Calculated properties

Compound	Space group	System	expt.	Functional	Remark	Result
SrMgIn2O5	Cmcm, No. 63	-	-	r²SCAN	-	volume per atom 13 Å³/atom
FeSi3	P2/m, No. 10	-	-	r²SCAN	-	volume per atom 13 Å³/atom
ScNi5	P6/mmm	-	-	r²SCAN	-	net magnetization 0.3 μB per atom
Ir2VO7	P21/c, No. 14	-	-	r2SCAN+rVV10	-	ρ_calc 8.76 g/cc; energy relative to the most stable decomposition products 44 meV/atom; cohesive energy of the solid 5.44 eV atom⁻¹; electronic density of states at the Fermi level N(E_F) 0.39 per eV per atom
Sc2Ge5	Pmmn, No. 59	-	-	r²SCAN	-	enthalpy of formation -0.5 eV atom⁻¹
Sr2ON2	I41/amd	-	-	r²SCAN	-	maximum local magnetic moment 0.25 Bohr magnetons; saturation magnetisation μ_0M_s 0.00 T; min(E_non-FM) − E_FM -66 meV per magnetic atom
W2Ge	Cmcm, No. 63	-	-	r²SCAN	-	enthalpy of formation 0.3 eV atom⁻¹
YZrO2N	P-3m1, No. 164	-	-	r²SCAN	-	enthalpy of formation -3.0 eV atom⁻¹
Co2IrO4	Pnnm, No. 58	-	-	r2SCAN+U	-	volume per atom 11 Å³/atom
Pd3In	P63/mmc, No. 194	-	Pd3In (I4/mmm): formation enthalpy = -212.6 kJ/mol (powder, 320 K, liquid-tin solution calorimetry)	r²SCAN	-	enthalpy of formation -0.5 eV atom⁻¹
BaSrIn2Se5	Pca21, No. 29	-	-	r²SCAN	-	net magnetization 0.0 μB per atom
Cs2Na2Tc2O3(PO4)2	P-1, No. 2	-	-	HSE	-	computed minimum direct band gap 2.99 eV; ρ_calc 4.17 g/cc; energy relative to the most stable decomposition products 67 meV/atom
Mn3MoO6	R-3, No. 148	-	-	r²SCAN	-	maximum local magnetic moment 3.94 Bohr magnetons; saturation magnetisation μ_0M_s 0.00 T; min(E_non-FM) − E_FM -32 meV per magnetic atom
Co2NiSi	I-4m2	double counting: fixed, bands: r2scan, kelvin: 600	-	r2SCAN+DMFT at 600 K with a fixed double counting, paramagnetic	-	paramagnetic DMFT band gap 0.0 eV; maximum persistent local magnetic moment along one axis in the paramagnetic state (DMFT) 0.60 Bohr magnetons; largest equal-time local moment along one axis in DMFT 1.47 Bohr magnetons
Er2CrFe2Ge5	Ibam, No. 72	-	-	r²SCAN	4f moments left out	net magnetization 0.0 μB per atom
Na2FeAlMo2O10	P-6m2, No. 187	-	-	r²SCAN	-	maximum local magnetic moment 3.68 Bohr magnetons; saturation magnetisation μ_0M_s 0.00 T; min(E_non-FM) − E_FM -306 meV per magnetic atom
CaLu6SnO12	R3, No. 146	-	-	HSE	-	computed band gap with SOC 5.36 eV; ρ_calc 8.60 g/cc; energy relative to the most stable decomposition products 53 meV/atom
CoSbO2(PO4)	P21/c, No. 14	-	-	r2SCAN+U+rVV10	-	volume per atom 11 Å³/atom
CuFeCrO3	P-3, No. 147	-	-	r2SCAN+U	-	maximum local magnetic moment 3.92 Bohr magnetons; saturation magnetisation μ_0M_s 0.16 T; magnitude of the spin polarisation of the Fermi-level density of states 36 %
PdTiS2	C2/m, No. 12	-	-	r2SCAN+rVV10	-	ρ_calc 5.36 g/cc; energy relative to the most stable decomposition products 35 meV/atom; cohesive energy of the solid 5.02 eV atom⁻¹; electronic density of states at the Fermi level N(E_F) 0.40 per eV per atom
ZnFeVO5	C2/c, No. 15	-	-	r2SCAN+U	-	enthalpy of formation -2.0 eV atom⁻¹
ordered Sr0.5Ca0.5NdCo2	Pm, No. 6	-	-	r²SCAN	-	ρ_calc 5.18 g/cc; energy relative to the most stable decomposition products 61 meV/atom; electronic density of states at the Fermi level N(E_F) 0.47 per eV per atom
AsTeSe2	P1, No. 1	-	-	r2SCAN+rVV10	-	enthalpy of formation 0.0 eV atom⁻¹
HfTaCo2	Fm-3m, No. 225	-	-	r²SCAN	-	enthalpy of formation -0.3 eV atom⁻¹
Sc29Ta8Ag38Al5	P4/mmm, No. 123	-	-	r²SCAN	-	rigidity modulus 41 GPa; Young's modulus E 108 GPa
YMgScZrO6	R3, No. 146	-	-	r²SCAN	-	enthalpy of formation -3.6 eV atom⁻¹
Ti2SnO5	P21/c, No. 14	-	-	r2SCAN+rVV10	-	volume per atom 12 Å³/atom
InBi	P4/nmm	-	volume = 29.88 Å³/atom (diffraction)	r2SCAN+rVV10	-	volume per atom 30 Å³/atom
V6InGa	P4/mmm	(112) surface	-	r²SCAN	-	γ_surf 2.2 J/m^2
Zr2GeO6	C2/c, No. 15	-	-	r²SCAN	-	enthalpy of formation -3.1 eV atom⁻¹
L12-ordered Mn3Ir (100) surface	-	-	-	r²SCAN	-	γ_surf 2.2 J/m^2
La2MgSiO6	R-3, No. 148	-	-	r²SCAN	-	computed band-gap energy 4.5 eV